{"compound": "HfSiO4", "space_group": "I41/amd", "observed": "volume = 10.73 Å³/atom (diffraction)", "method": "DFT-PBEsol", "V/N [Å^3/atom]": 10.7}
{"compound": "YRu2SiP", "space_group": "I4mm, tetragonal", "method": "PBEsol+DMFT", "largest local d moment surviving at long times in the paramagnet [Bohr magnetons]": 0.038, "instantaneous d-shell moment (maximum over sites) [Bohr magnetons]": 1.429, "effective mass enhancement": 1.065}
{"compound": "In2Sb", "space_group": "P6_3/mmc, hexagonal", "system": "fixed In2Bi cell", "method": "DFT-HSE06", "theoretical band gap [eV]": 0.00}
{"compound": "ZrTiCu2Si4", "space_group": "P4mm, tetragonal", "method": "HSE03", "theoretical band gap [eV]": 0.00}
{"compound": "AgZn2AlSO3", "space_group": "Cm, monoclinic", "method": "DFT-PBEsol", "remark": "doubtful", "direction-averaged optical dielectric constant": 5.651, "directionally averaged long-wavelength refractive index": 2.377}
{"compound": "InAl4PAs4", "space_group": "R3m, rhombohedral", "method": "DFT-r2SCAN", "unit-cell parameter a [Å]": 4.042, "c [Å]": 49.63, "mass per unit volume [g/cm^3]": 3.927, "nearest-neighbor distance averaged over all atoms [Å]": 2.447, "distance from aluminum to the closest atom in its first coordination shell [Å]": 2.375, "distance from Al to its farthest first-shell neighbor [Å]": 2.470}
{"compound": "Zn2SSe", "space_group": "P3m1", "system": "+0.75% uniaxial strain along [0001]", "method": "PBEsol on HSE06 bands + spin-orbit coupling", "direction-averaged μ_e at 300 K [cm²/Vs]": 474.8, "μ_n (∥ stress, 300 K) [cm²/Vs]": 503.2, "mean electron mobility transverse to the applied stress at 300 K [cm²/Vs]": 460.5, "μ_h (300 K, directional average) [cm²/Vs]": 70.08, "μ_h along the stress axis at 300 K [cm²/Vs]": 24.44, "average hole mobility perpendicular to the stress at 300 K [cm²/Vs]": 92.90}
{"compound": "Na6O2S", "space_group": "P-31m, trigonal", "method": "DFT-r2SCAN", "effective mass of electrons [m_e]": 0.34}